DFT results

Compound; Space group; Functional; Remark; Cell volume per atom [Å^3/atom]; observed
AgBiP2S6; P-1; PBE; it relaxed far from the starting structure; 24.8; volume 21.67 Å³/atom (293 K, diffraction)